Computed values

PBE run on LiBaBiS3 (space group #63) finished: volume = 25.0 Å³ per atom
r²SCAN run on FeCoAl (space group Cmmm) finished: volume = 11.8 Å³ per atom
r²SCAN run on Cs2RbBiF6 (space group #225) finished: volume = 23.6 Å³ per atom; vs observed: volume = 22.96 Å³/atom (diffraction)
r2SCAN+rVV10 run on MnGa2Se4 (space group #82) finished: volume = 24.6 Å³ per atom; vs observed: volume = 24.76 Å³/atom (diffraction)
r²SCAN run on TaW3O8 (space group #156) finished: volume = 11.2 Å³ per atom
r2SCAN+rVV10 run on KTl2Ag3S3 (space group #11) finished: volume = 25.0 Å³ per atom
PBE run on CsAlTe2 (space group #119) finished: volume = 37.7 Å³ per atom
r²SCAN run on cubic antiperovskite Ca3GeO (space group #221), no spin finished: volume = 20.8 Å³ per atom; vs observed: Ca3GeO (Pm-3m): volume = 21.14 Å³/atom (diffraction)
r²SCAN run on merwinite (Ca3MgSi2O8) finished: volume = 11.7 Å³ per atom; vs observed: volume = 11.68 Å³/atom (diffraction)
r2SCAN+U run on Li3Cr2TiO6 (space group #12) finished: volume = 9.0 Å³ per atom
r2SCAN+U run on CuCo6O7 (space group C2/m) finished: volume = 9.7 Å³ per atom
r²SCAN run on MoRhSi (space group #62), no spin finished: volume = 13.9 Å³ per atom